{"compound": "KNaTa₂O₆", "space_group": "Fm-3m, no. 225", "system": "(001)-plane biaxial strain: -3%", "method": "hybrid DFT (HSE06)", "volume [Å³/atom]": 11.9}
{"compound": "hexagonal Laves phase Be₂W", "method": "DFT (LDA)", "volume [Å³/atom]": 10.1}
{"compound": "delafossite LaCuO2", "space_group": "R-3m", "system": "+3% uniaxial strain along [11-20]", "expt.": "unstrained LaCuO2 (R-3m): volume = 18.10 Å³/atom (diffraction)", "method": "MACE-MPA-0 (machine-learned potential)", "volume [Å³/atom]": 18.7}
{"compound": "Cs2K2ZnSb2", "space_group": "R-3m", "method": "hybrid DFT (HSE06)", "volume [Å³/atom]": 48.3}
{"compound": "In4PSb3", "space_group": "R3m", "method": "DFT (LDA)", "volume [Å³/atom]": 31.4}
{"compound": "MnFeNiGa", "space_group": "F-43m, no. 216", "system": "at p = 2.5 GPa", "method": "SCAN", "volume [Å³/atom]": 11.4}
{"compound": "rutile tin(IV) oxide", "space_group": "P4₂/mnm, no. 136", "system": "uniaxially strained by +2.4% along [001]", "expt.": "unstrained SnO2 (P42/mnm): volume = 11.97 Å³/atom (diffraction)", "method": "DFT (r2SCAN)", "volume [Å³/atom]": 12.2}
{"compound": "ScAlN2", "space_group": "P3m1", "system": "-0.75% uniaxial strain along [11-20]", "method": "DFT (r2SCAN)", "volume [Å³/atom]": 12.4}
{"compound": "Sc₃C₂", "space_group": "P-3m1, no. 164", "system": "at p = 10 GPa", "method": "DFT (PBEsol)", "volume [Å³/atom]": 13.4}
{"compound": "Si₄GeSn₃", "space_group": "Pmm2, no. 25", "system": "(010)-plane biaxial strain: -0.8%", "method": "rVV10", "volume [Å³/atom]": 26.5}
{"compound": "RhSn₂", "space_group": "I4/mcm, no. 140", "expt.": "volume = 19.25 Å³/atom (diffraction)", "method": "DFT (PBEsol)", "volume [Å³/atom]": 19.4}
{"compound": "Ta₂Mn", "space_group": "P2₁/m, no. 11", "method": "hybrid DFT (HSE06)", "volume [Å³/atom]": 15.6}
{"compound": "FeBi₂", "space_group": "Pnnm, no. 58", "method": "MACE-MPA-0 (machine-learned potential)", "remark": "doubtful: it relaxed to a cell whose proportions differ from the given one's by over 8%", "volume [Å³/atom]": 24.4}
{"compound": "AgIrS₂", "space_group": "R-3m, no. 166", "method": "DFT (PBEsol)", "volume [Å³/atom]": 19.2}
{"compound": "Li₂CdSnTe₄", "space_group": "I-42m, no. 121", "method": "DFT (r2SCAN)", "volume [Å³/atom]": 33.0}
{"compound": "2H-aluminum monophosphide", "system": "(0001)-plane biaxial strain: +0.8%", "method": "DFT (PBEsol)", "volume [Å³/atom]": 20.7}
{"compound": "MgScZn", "space_group": "P-62m, no. 189", "method": "DFT (r2SCAN)", "volume [Å³/atom]": 19.7}
{"compound": "MgYZn2Pb", "space_group": "I-4m2", "method": "vdW-DF-C09", "volume [Å³/atom]": 21.2}
{"compound": "Zr₂PdNiZn₂In₂", "space_group": "P-4m2, no. 115", "method": "HISS", "volume [Å³/atom]": 17.0}
{"compound": "Y3MoRu4", "space_group": "P4/mmm", "method": "HSEsol", "volume [Å³/atom]": 17.6}
{"compound": "TiRhPdCu", "space_group": "Pmmm, no. 47", "method": "SCAN+rVV10", "volume [Å³/atom]": 13.5}
{"compound": "Sc₆BiAs₂Se₃", "space_group": "C2/m, no. 12", "method": "AM05", "volume [Å³/atom]": 21.0}
{"compound": "Co₄Zn", "space_group": "I4/m, no. 87", "system": "at p = 4 GPa", "method": "DFT (PBEsol)", "volume [Å³/atom]": 10.6}
{"compound": "MgV2Se4", "space_group": "C2/m", "method": "SOGGA", "volume [Å³/atom]": 18.2}
{"compound": "CaPdAuZn", "space_group": "R3m, no. 160", "method": "SOGGA", "volume [Å³/atom]": 19.8}
{"compound": "NbMnRuIr", "space_group": "F-43m, no. 216", "method": "HSE12s", "volume [Å³/atom]": 15.0}
{"compound": "Sc₂InAlN₄", "space_group": "R-3m, no. 166", "system": "(0001)-plane biaxial strain: +1.5%", "method": "PET-OMAD-S (machine-learned potential)", "volume [Å³/atom]": 11.0}
{"compound": "K₂CaMgAs₂", "space_group": "P-4m2, no. 115", "method": "LAK", "volume [Å³/atom]": 30.0}
{"compound": "CsTlCu₂Br₃Cl", "space_group": "P1, no. 1", "system": "(001)-plane biaxial strain: +2.4%", "method": "DFT (PBEsol)", "volume [Å³/atom]": 33.3}
{"compound": "ZnN₆", "space_group": "P2₁/c, no. 14", "method": "r2SCAN+rVV10", "volume [Å³/atom]": 13.3}
{"compound": "Y₃AgZn₂", "space_group": "P-3m1, no. 164", "method": "SOGGA", "volume [Å³/atom]": 22.1}
{"compound": "AlInTe2", "space_group": "Cm", "method": "DFT (r2SCAN)", "volume [Å³/atom]": 28.7}